Computed values

* CoGe3 (Cmce): r2SCAN N(EF) 0.39 per eV per atom
* hexagonal Ni2P: r2SCAN L* 76, a* -1, yellowness (b*) 3, C* value in CIELAB color space 3
* C14H9F5N2O2 (P21): r2SCAN+rVV10 effective mass of electrons 9.90 m₀
* C15H10ClNO (P-1): r2SCAN+rVV10 VB1–VB2 splitting 0.07 eV
* CaZn11Al (C2/m): r2SCAN main component Vzz of the EFG tensor at Ca 0.42 ×10²¹ V/m², EFG asymmetry (Ca) 0.17, magnitude of CQ(Ca) 0.412 MHz, highest NQR transition frequency for Ca 0.088 MHz, main component Vzz of the EFG tensor at Al -0.46 ×10²¹ V/m², EFG asymmetry (Al) 0.90
* α-GeTe: GW (G0W0@r2SCAN) theoretical energy band gap 0.72 eV [observed: band gap 0.6 eV (distorted rock salt)]
* RaAl2Cl8 (P2/c): r2SCAN+rVV10 average Bader charge of Ra 1.68 e, average Bader charge of Al 2.46 e, average Bader charge of Cl -0.83 e
* Nb6CrRh (I4/mmm): r2SCAN average QTAIM atomic volume of Nb 16.5 Å³, average QTAIM atomic volume of Cr 14.4 Å³, average QTAIM atomic volume of Rh 20.2 Å³
* Na2IrH2F8 (C2/m): r2SCAN theoretical minimum direct band gap 0.74 eV
* K2ReO3 (P63/mcm): r2SCAN ΔEf -1.85 eV atom⁻¹
* K2PbO2 (P-1): r2SCAN VB1–VB2 splitting 0.02 eV
* Pd2Cu5Ag (I4/mmm): r2SCAN real relative permittivity (n² − k²) at 633 nm -10, ε2 at 633 nm 16
* Nb2NiPd (P4/mmm): r2SCAN bare conduction-electron plasma energy Ep 6.13 eV, lowest principal unscreened plasma frequency 5.63 eV, lowest plasmon energy 13.14 eV, plasmonic quality factor −ε1/ε2 at 633 nm 0.57, absorptance averaged over the solar spectrum in the opaque limit 33 %, visible light transmittance of a 10 nm film 24 %
* Tl3PbBr5 (P212121): r2SCAN+rVV10 ΔEf -1.00 eV atom⁻¹
* Sr4Au3Sn (Pmm2): r2SCAN L* 72, a* 3, yellowness (b*) 7, C* value in CIELAB color space 7
* FePd4Cu5 (P4/mmm): r2SCAN 3d orbital population per Fe atom (occupied states) 6.6, band center ε_3d − EF of occupied Fe states -3.47 eV, 4d orbital population per Pd atom (occupied states) 9.5, band center ε_4d − EF of occupied Pd states -2.72 eV, 3d orbital population per Cu atom (occupied states) 9.7, band center ε_3d − EF of occupied Cu states -2.43 eV